Calculated properties

When dititanium nitride (space group P$\bar{3}$m1, #164) (sheared by +2.4% between the [11$\bar{2}$0] and [1$\bar{1}$00] axes) is calculated with PBEsol (remark: without LO-TO splitting), the ω$_{max}$(Γ) is 614 cm^-1.

We ran GFN1-xTB (tight binding) on Pb$_3$SnSeTe$_3$ (space group P4/mmm, #123) ((001) in-plane biaxial strain of +1%) (remark: without LO-TO splitting) and found that its ω$_{max}$(Γ) is 177 cm^-1.

When TiNbAl$_4$ (space group F$\bar{4}$3m, #216) is calculated with r²SCAN (remark: without LO-TO splitting), the ω$_{max}$(Γ) is 571 cm^-1.

We ran PET-MAD-S 1.6 (machine-learned potential) on magnesium sesquicarbide (space group C2/m, #12) (remark: without LO-TO splitting) and found that its ω$_{max}$(Γ) is 1749 cm^-1.

When V2MoRu (space group P4/mmm) is calculated with vdW-DF2 (remark: without LO-TO splitting), the ω$_{max}$(Γ) is 268 cm^-1.

We ran MACE-MPA-0 (machine-learned potential) on HfSH$_2$ (space group Pmn2$_1$, #31) (with the lattice vectors of HfSeH$_2$) (remark: without LO-TO splitting) and found that its ω$_{max}$(Γ) is 1306 cm^-1.

When CaMoAsO6 (space group P312) is calculated with PBEsol (remark: doubtful; without LO-TO splitting), the ω$_{max}$(Γ) is 712 cm^-1.

We ran r²SCAN on Cs$_2$HgSnSe$_4$ (space group I$\bar{4}$, #82) (remark: without LO-TO splitting) and found that its ω$_{max}$(Γ) is 228 cm^-1.

We ran SevenNet-0 (machine-learned potential) on hexagonal yttrium disilicide (+3.6% strain along [1$\bar{1}$00], no Poisson relaxation) (remark: without LO-TO splitting) and found that its ω$_{max}$(Γ) is 273 cm^-1.

We ran PBEsol on NbOsBi (space group F$\bar{4}$3m, #216) (with the lattice vectors of NbOsSb) (remark: without LO-TO splitting) and found that its ω$_{max}$(Γ) is 203 cm^-1.

When InSbO2 (space group R-3m) is calculated with LDA (remark: without LO-TO splitting), the ω$_{max}$(Γ) is 522 cm^-1.

We ran HSE06 on Al$_3$Tl$_2$P$_3$S$_3$ (space group Pm, #6) (remark: without LO-TO splitting) and found that its ω$_{max}$(Γ) is 511 cm^-1.

When Hf$_2$PdIn (space group P4/mmm, #123) is calculated with HSE06 (remark: without LO-TO splitting), the ω$_{max}$(Γ) is 150 cm^-1.

When PdCoO$_2$ delafossite is calculated with PBEsol (remark: without LO-TO splitting), the ω$_{max}$(Γ) is 687 cm^-1. Experiment gives it a highest zone-centre phonon of 730 cm⁻¹ (delafossite, single crystal).

We ran r²SCAN on CsLuS$_2$ (space group R$\bar{3}$m, #166) (remark: without LO-TO splitting) and found that its ω$_{max}$(Γ) is 284 cm^-1.

When ZrPdIn (space group P6$_3$/mmc, #194) is calculated with HSE12s (remark: without LO-TO splitting), the ω$_{max}$(Γ) is 247 cm^-1.